DFT results

- GaN [P6_3/mmc]: GGA-PBE average volume per atom 10.0 A^3/atom; vs observed: GaN (P63mc): volume = 11.52 Å³/atom (diffraction)
- CsCl-type YRh: GGA-PBEsol Voigt–Reuss–Hill shear modulus 37.29 GPa, Hill Young's modulus E_H 101.5 GPa, stiffness matrix element C11 165.2 GPa, stiffness matrix element C12 99.70 GPa, stiffness matrix element C44 40.65 GPa, ν_VRH 0.361
- VNbO4 [Cmmm]: PBEsol+U (remark: doubtful: the cell isn't fully relaxed) magnetic moment 0.33 μB per atom
- NbTi2VSi4 [Pmmm]: revTPSS density of states within about 0.2 eV of the Fermi energy 0.582 states/eV per atom
- Ta3Ga2 [P4/mbm]: GGA-PBE average volume per atom 16.8 A^3/atom
- CuPt-ordered Ga2PAs [R3m], -1% biaxial strain in the (0001) plane: GW (G₀W₀@PBE) calculated band-gap energy 1.80 eV; vs observed: unstrained GaP0.5As0.5 (alloy, F-43m): band gap = 2.05 eV
- WGeSi [I4mm], at 3 GPa: GGA-PBEsol density of states within about 0.2 eV of the Fermi energy 0.151 states/eV per atom, mean carrier speed at the Fermi energy 5.068 10⁵ m/s
- fcc Rh: BLYP density of states within about 0.2 eV of the Fermi energy 1.539 states/eV per atom, mean carrier speed at the Fermi energy 5.366 10⁵ m/s
- RuNiBi2 [P-3m1]: vdW-DF-C09 frequency of the lowest Γ-point optical mode (negative values denote imaginary frequencies) 109.8 cm-1
- Sr2CuSbO6 [Fm-3m], -1% uniaxial strain along [001]: PBE+D3 magnetic moment 0.19 μB per atom
- ZnGeN2 [R3m], +2% uniaxial strain along [0001], other dimensions held: LDA calculated band-gap energy 0.00 eV; vs observed: unstrained ZnGeN2 (beta-NaFeO2-type orthorhombic, Pna21): band gap = 3.4 eV (powder, UV-vis diffuse reflectance)
- Ge4SSe3 [Pm], -0.5% uniaxial strain along [010]: GGA-PBE (remark: doubtful) harmonic mean of the directional hole effective masses 0.602 mₑ
- HfAl [P-6m2]: MACE-MPA-0 (machine-learned potential) enthalpy of formation -0.22 eV atom⁻¹; vs observed: HfAl (Cmcm): formation enthalpy = -79.79 kJ/mol (direct synthesis calorimetry)
- rock-salt SnTe: GGA-PBE average volume per atom 32.7 A^3/atom; vs observed: volume = 31.55 Å³/atom (diffraction)
- HfTaC2 [P4/mmm]: AM05 average volume per atom 11.5 A^3/atom
- InBSb2 [P-4m2], +1.5% uniaxial strain along [001]: r²SCAN average volume per atom 26.1 A^3/atom